* rhombohedral Al2 Au2 Sr1 Zn2 in R3̄m: GGA-PBEsol electronic DOS in a window of about ±0.2 eV centered on the Fermi energy 0.455 states/eV per atom, second-order elastic constant C11 126.1 GPa, second-order elastic constant C12 73.68 GPa, second-order elastic constant C13 51.90 GPa, second-order elastic constant C33 72.08 GPa, second-order elastic constant C44 -11.76 GPa
* rhombohedral Ca4 Mg1 Te5 in R3̄m: HSE06 hybrid DFT lattice parameter along the a axis 4.445 angstrom, lattice parameter c 54.59 angstrom, density ρ 4.387 g/cm3, mean NN distance 3.129 angstrom, shortest Te nearest-neighbour distance 3.028 angstrom, distance from tellurium to the furthest atom in its first coordination sphere 3.193 angstrom
* RuO4 in C2/c, -1.5% uniaxial strain along [100]: DFT-LDA computed direct band gap 2.424 eV
* orthorhombic Ge2 Sc1 in Cmcm: HISS computed energy band gap 0.00 eV [experiment: band gap = 0 eV (a metal, no gap)]
* rock-salt CdTe in Fm3̄m, (110)-plane biaxial strain: +1.5%: AM05 computed energy band gap 0.00 eV [experiment: unstrained CdTe (F-43m): band gap = 1.49 eV (300 K)]
* Mo2As3 in C2/m, +1.6% biaxial strain in the (001) plane: r2SCAN meta-GGA electronic DOS in a window of about ±0.2 eV centered on the Fermi energy 0.392 states/eV per atom, elastic strain energy 6.613 meV per atom, mean biaxial stress (tension positive) 3.598 GPa
* monoclinic Ca3 S4 Se1 Sr3 Te1 in C2: r2SCAN meta-GGA V/N 27.5 Å³/atom
* C18H14O2Se2 in P-1, +0.75% biaxial strain in the (010) plane: evGW0@r²SCAN computed energy band gap 2.15 eV
* rhombohedral Ga1 Y4 Zn3 in R3̄m, ε_[11̄00] = +2.4%, uniaxial: PET-OMat-S (machine-learned potential) V/N 23.2 Å³/atom
* tetragonal Br4 Cs1 F2 Na1 V1 in I4̄m2: MS2 (remark: doubtful: it includes the strain energy of another functional's geometry) E_f -1.86 eV/atom
* cubic Bi2 N1 P1 Zn6 in Fm3̄m: HSE06 hybrid DFT (remark: doubtful) electronic DOS in a window of about ±0.2 eV centered on the Fermi energy 0.208 states/eV per atom
* orthorhombic As2 Mg2 Zn1 in Ibam: GGA-PBEsol computed energy band gap 0.00 eV